First-principles data

* La6RuSn2 (P-62m), (10-10) surface, 21.8 Å film: DFT (r2SCAN) computed band gap 0.0 eV
* CaAu₈Al₄ (#12): HSEsol density of states within about 0.4 eV of the Fermi level 0.263 states/eV per atom
* Pt3Cu4Al (R3m): DFT (PBEsol) elastic constant C33 309.3 GPa, elastic constant C44 50.74 GPa, Poisson's ratio (Hill average) 0.342, longitudinal speed of sound in a polycrystal 4.622 km/s, transverse speed of sound in a polycrystal 2.265 km/s, elastic Debye temperature 319.4 K
* La3Pd2CuAl3 (P-62m), (10-10) surface, 6.3 Å film: DFT (r2SCAN) mean distance to the nearest neighbour 2.746 Å, distance between the film's outermost nuclei 5.024 Å, shortest distance between two atoms 2.631 Å
* CdZn3Se4 (Cm), neutral Zn-on-Cd antisite, 32-atom cell: DFT (r2SCAN) mean outward shift of the defect site's first shell of neighbours -0.139 Å, largest shift of a host atom 0.165 Å
* Al₂S₂Se (#109), neutral aluminum monovacancy, 40-atom simulation cell: HSE12 computed widest gap near the Fermi level 1.996 eV, computed gap between filled and empty levels 1.996 eV, net spin moment of the cell 1 μB, largest spin moment on one atom 0.341 μB
* BaCu₂Al (#59), (010) facet, 13.9 Å thick film: TM (remark: doubtful) density of states within about 0.2 eV of the Fermi level 0.600 states/eV per atom
* magnesium telluride (#225): MS1 median energy of the optical transitions 4.715 eV
* MgGaSnN₃ (#9), neutral gallium monovacancy, 36-atom simulation cell, with respect to the elemental phases: PET-OMat-S (machine-learned potential) formation energy 7.3 eV
* SiGe (P1), Ga substituting for Si (site 6 of 7), 1 in 14: DFT (r2SCAN) (remark: doubtful) substitution energy 0.3 eV
* antiferrodistortive strontium titanate, yttrium-for-strontium substitution, sublattice concentration 1/8: r²SCAN+rVV10 computed widest gap near the Fermi level 2.636 eV, computed gap between filled and empty levels 0.000 eV [expt.: SrTiO3 (perovskite, I4/mcm): band gap = 3.25 eV (single crystal, 8 K, time-gated photoluminescence)]
* Lu₄Se₃S (#221), neutral lutetium monovacancy (next to 6 Se), 32-atom simulation cell: DFT (r2SCAN) density of states within about 0.4 eV of the Fermi level 0.412 states/eV per atom
* Ni₄ZnO₅, (001)-oriented slab, ~7 Å thick ({110} of the parent cubic lattice), outermost Ni replaced by Fe: PBEsol+DMFT largest lasting moment of a d shell in the paramagnet 3.838 μB, largest instantaneous moment of a d shell 3.860 μB
* W₂Ir₉Pd (#123): DFT (r2SCAN) lattice constant a 3.873 Å, lattice constant c 11.57 Å
* Rh4BiP3S4 (R3): DFT (r2SCAN) formation energy -0.7 eV per atom
* ZrPd3 (I4/mmm): SOGGA elastic constant C13 161.3 GPa, elastic constant C33 280.4 GPa, elastic constant C44 109.1 GPa, Poisson's ratio (Hill average) 0.316, longitudinal speed of sound in a polycrystal 5.313 km/s, transverse speed of sound in a polycrystal 2.757 km/s